Calculated properties

DFT-LDA predicts that monoclinic Mo1 O6 W1 [Pm, #6] has a theoretical electronic band gap of 1.3 eV. GGA-PBE gives monoclinic Ge2 Sn1 Te3 [Cm, #8] a volume per atom of 30 Å³ per atom. PET-OMAD-S (machine-learned potential) gives cubic Al1 Ta3 [Pm-3n, #223] a B0 of 169 GPa. MS2 gives tetragonal Ag1 O6 Ti2 Y1 [I-42m, #121] (remark: doubtful) an effective mass of electrons of 1.14 m_0. LDA (VWN) gives monoclinic Al1 In1 Sb2 [Cm, #8] (ε_biax = +1% in the (100) plane, all other strains zero) a D(E) averaged from about 0.2 eV below to about 0.2 eV above EF of 0.457 states/eV per atom. r2SCAN meta-GGA predicts that monoclinic Ag2CO3 (under uniaxial strain of -2.4% in the [010] direction) has a volume per atom of 12 Å³ per atom. As measured, unstrained Ag2CO3 (P21/m) has a volume of 12.57 Å³/atom (diffraction). PBE+U gives KMgFeF6 [Imma] a ΔHf of -3.2 eV per atom. DFT-LDA predicts that SnGe4STe4 [R3m] (remark: doubtful: it includes the strain energy of another functional's geometry) has a ΔHf of -0.1 eV per atom. GGA-PBEsol gives BePbSeS [Pmm2] a theoretical density of 5.713 g/cm3, an average nearest-neighbor distance of 2.352 Å, a unit-cell parameter a of 3.733 Å, a b of 3.947 Å, a c of 6.457 Å and an average distance from the Pb site to its 4 nearest neighbors of 2.857 Å. vdW-DF-C09 predicts that a 2D slab of Ge1 Se1 has an electron affinity (EA) of 3.5 eV. GGA-PBE predicts that In2GaAl3Sb6 [Cm] has a theoretical electronic band gap of 0.2 eV. DFT-LDA gives trigonal Al2 C1 Hg1 Si1 [P3m1, #156] (3 GPa) a volume per atom of 16 Å³ per atom. r2SCAN meta-GGA predicts that hexagonal Ir5 La1 [P6/mmm, #191] has a D(E) averaged from about 0.2 eV below to about 0.2 eV above EF of 1.248 states/eV per atom. HSE06@PBE gives hexagonal Na3Sb (+1.6% biaxial strain parallel to (0001)) a theoretical minimum vertical band gap of 0.973 eV. When unstrained Na3Sb (α, P63/mmc) is measured, the band gap is 1.1 eV. GFN1-xTB (tight binding) predicts that rhombohedral As2 In4 P1 Sb1 [R3m, #160] (+3% biaxial strain parallel to (0001)) has an energy relative to the unstrained structure of 12.73 meV atom⁻¹ and a half-trace of the in-plane stress tensor (compression negative) of 2.306 GPa. RPBE gives HfSiO4 [Cmmm] a theoretical electronic band gap of 1.9 eV. Experiment gives HfSiO4 (amorphous) a band gap of 6.0 eV. rVV10 gives orthorhombic Br2 La1 N2 Nb1 [Pmm2, #25] a theoretical minimum vertical band gap of 0.843 eV. PBE+U predicts that monoclinic Na3 O6 Sb1 V2 [C2/m, #12] has a magnetic moment per atom of 0.0 Bohr magnetons per atom. non-SCC DFTB (tight binding) gives SiO2 [P6522] a volume per atom of 17 Å³ per atom. Experiment gives SiO2 (P3221) a volume of 12.55 Å³/atom (diffraction). GGA-PBEsol predicts that cubic SrNbO3 has a volume per atom of 13 Å³ per atom. Experimentally, SrNbO3 (Pnma) has a volume of 13.07 Å³/atom (diffraction). SevenNet-l3i5 (machine-learned potential) predicts that MgSiAs2 [Pna21] has a volume per atom of 24 Å³ per atom. GGA-PBEsol predicts that orthorhombic S5 Ta2 [Pbam, #55] (remark: doubtful) has a direction-averaged optical dielectric constant of 13.42 and a static refractive index n(0) averaged over directions of 3.664. GGA-PBEsol predicts that V2CN [P-3m1] (+1% uniaxial strain along [0001]) has a magnetic moment per atom of 0.1 Bohr magnetons per atom. GGA-PBE gives cubic Hf1 O6 Pb2 Zr1 [Fm-3m, #225] (in the unit cell of Pb2HfTiO6) an effective mass of electrons of 0.25 m_0. rVV10 predicts that orthorhombic Ba1 O2 Sn1 [Cmc21, #36] has a volume per atom of 20 Å³ per atom. GGA-PBE predicts that TiRuO4 [P21/c] (at 5 GPa) has a theoretical electronic band gap of 0.0 eV. LAK gives hexagonal Ca1 Cd1 Pb1 [P-62m, #189] (under uniaxial strain of -1% in the [1-100] direction) a D(E) averaged from about 0.2 eV below to about 0.2 eV above EF of 0.145 states/eV per atom. PW91 gives cubic Pb1 Si1 [Pm-3m, #221] a ΔHf of 0.6 eV per atom. HSE06 hybrid DFT predicts that rhombohedral BiFeO3 [R3c, #161] (7.5 GPa) has a magnetic moment per atom of 0.0 Bohr magnetons per atom. Experiment gives BiFeO3 (perovskite) a saturation moment per atom of 0.01 μB (in a saturating field, 5 K, weak ferromagnetism of canted antiferromagnet, epitaxial film, SQUID magnetometry). MEAM (force field) gives orthorhombic Ni7 Pd1 [Pmmm, #47] an isotropic shear modulus μ (Hill approximation) of 81.98 GPa and a Young's modulus (Voigt–Reuss–Hill average) of 214.7 GPa. PET-MAD-S 1.6 (machine-learned potential) predicts that tetragonal C1 Hf4 N2 [I4/mmm, #139] has an isotropic shear modulus μ (Hill approximation) of 147.3 GPa, a Young's modulus (Voigt–Reuss–Hill average) of 351.7 GPa, an elastic modulus C11 of 440.4 GPa, an elastic modulus C12 of 81.51 GPa, an elastic modulus C13 of 77.12 GPa and an elastic modulus C33 of 373.5 GPa. SevenNet-l3i5 (machine-learned potential) predicts that rock-salt PbSe [Fm-3m] has a B0 of 46 GPa. Experimentally, PbSe (Fm-3m) has a bulk modulus of 47.7 GPa (cubic, from single-crystal elastic constants).